tetragonal CuHg₂GaSe₄ (#82), +2.25% shear strain between [110] and [001] / GAM / calculated E_gap: 0.00 eV
BaZnBO3F (P-6), +2% biaxial strain in the (11-20) plane / r2SCAN meta-GGA / calculated E_gap: 4.11 eV; vs observed: unstrained BaZnBO3F (P-6): optical gap = 5.56 eV (UV cut-off)
tetragonal ZrNbRu₂ (#123) / HSE06 hybrid DFT / calculated E_gap: 0.00 eV
Mg2LaZn2 (I4/mmm), -3% biaxial strain in the (110) plane, other dimensions held / r²SCAN+SOC / calculated E_gap: 0.00 eV